[MACE-MPA-0 (machine-learned potential)] trigonal MgHgZnS3 (space group P3m1), (0001) biaxial strain, ε = -0.8%: cell volume per atom = 23.3 Å³ per atom
[rev-vdW-DF2] tetragonal SnPb4SSe4 (space group I4mm), under uniaxial strain of -1% in the [100] direction: cell volume per atom = 28.3 Å³ per atom
[GGA-PBEsol] PdCo2 (space group C2/c): net magnetization = 1.26 Bohr magnetons per atom
[GGA-PBE] ScInGa2O6 (space group R3), +0.8% biaxial strain in the (0001) plane: cell volume per atom = 11.4 Å³ per atom
[GGA-PBEsol] cubic HfCd2 (space group Fd-3m): cell volume per atom = 20.2 Å³ per atom
[GGA-PBEsol] rhombohedral In2AsSb (space group R3m), under uniaxial strain of -1% in the [1-100] direction: calculated energy gap = 0.00 eV; vs observed: InAs0.50Sb0.50 (alloy, zinc blende, F-43m): band gap 0.11 eV (film, 5 K, magneto-infrared transmission)
[PBE+D3(BJ)] trigonal InGa3Se4 (space group P3m1): calculated density = 5.170 g/cc, average nearest-neighbor distance = 2.514 Å, cell parameter a = 3.829 Å, c lattice constant = 16.18 Å, average distance from the Se site to its 3 nearest neighbors = 2.525 Å
[GGA-PBEsol] rhombohedral AgNiAsCl (space group R3m): average DOS within approximately ±0.2 eV of the Fermi level = 0.654 states/eV per atom, average v_F = 2.870 10⁵ m/s
[PBE0@PBE] SnSSe (space group P-3m1), -1.6% biaxial strain in the (0001) plane: calculated energy gap = 2.03 eV; vs observed: SnSSe (alloy, P-3m1): band gap 1.59 eV (nanostructure, diffuse reflectance)
[MACE-MPA-0 (machine-learned potential)] monoclinic InVSe4 (space group P2_1/c), under uniaxial strain of +0.5% in the [010] direction: energy difference ΔE with respect to the unstrained lattice = 0.137 meV per atom, uniaxial normal stress (compression negative) = 0.375 GPa
[GGA-PBEsol] tetragonal Ni2AlFe (space group P4/mmm): average DOS within approximately ±0.2 eV of the Fermi level = 0.788 states/eV per atom, average v_F = 3.212 10⁵ m/s, spin polarization near E_F = -51.49 %, maximum local spin moment = 2.805 μB
[GGA-PBEsol] monoclinic SnSi2O6 (space group C2), under uniaxial strain of -1% in the [001] direction: effective mass of electrons = 0.56 m_e